Calculated properties

the Hubbard-I limit (on PBEsol, with multiplets scaled to measurement) gives Nd3Rh2Ge2 (Pbcm) a f-ion oxidation state (Hubbard-I) of 3 and a Hubbard-I excitation energy for fⁿ → fⁿ⁺¹ + valence-band hole of 2.2 eV.